Computed values

According to RPA, antifluorite lithium sulphide (Fm-3m) (based on the r2SCAN crystal structure) has a cohesive energy per atom of 3.41 eV per atom. When Li2S (Fm-3m) is measured, the cohesive energy is 247.9 kcal/mol (experimental atomization energy per formula unit).
At the B3LYP level, La3LuSe6 (Pnnm) shows a theoretical direct band gap of 1.76 eV. In the lab, it shows a band gap of 1.26 eV (powder, diffuse reflectance).
At the HSE06+D3 level, cerium orthovanadate (I4_1/amd) shows a theoretical electronic band gap of 2.01 eV. In the lab, it shows a band gap of 1.8 eV (powder, diffuse reflectance).
At the r2SCAN+D3 level, ordered chalcopyrite zinc tin phosphide shows a theoretical direct band gap of 1.33 eV. Experiment gives ZnSnP2 (I-42d) a band gap of 1.66 eV (298 K, direct).
According to HSEsol, potassium telluride (Fm-3m) has a ΔEf of -1.13 eV per atom.
According to HSE, rock-salt lithium chloride (Fm-3m) has a lattice constant a of 5.113 Å. Experiment gives it a = 5.13 Å (rock-salt (B1), 298 K).
According to r2SCAN0, Sr2SnS3F2 (Pnma) has a lattice constant a of 5.949 Å, a lattice parameter b of 18.816 Å and a unit-cell edge length c of 5.963 Å. In the lab, it shows a = 5.936, b = 18.842, c = 5.949 Å (diffraction, on the paper's own axes).
According to HSEsol, orthoferrite TbFeO3 (remark: of the electrons alone, at long wavelengths) has an optical index n of 2.25 and a birefringence Δn of 0.0476.
At the G₀W₀@PBE level, rock-salt rubidium chloride (lattice parameters and atomic positions from r2SCAN+rVV10) shows a theoretical direct band gap of 8.00 eV. Experimentally, RbCl (Fm-3m) has a band gap of 8.5 eV.
According to r2SCANh, europium hexaboride (Pm-3m) has a lattice constant a of 4.161 Å. Experiment gives EuB6 (Pm-3m) a = 4.17 Å (cubic).
According to BEEF-vdW, rock-salt europium(II) selenide (Fm-3m) has a lattice constant a of 6.218 Å. Experiment gives it a = 6.19 Å.
According to BLYP, lithium calcium aluminum fluoride (LiCAF) has a ΔEf of -3.74 eV per atom.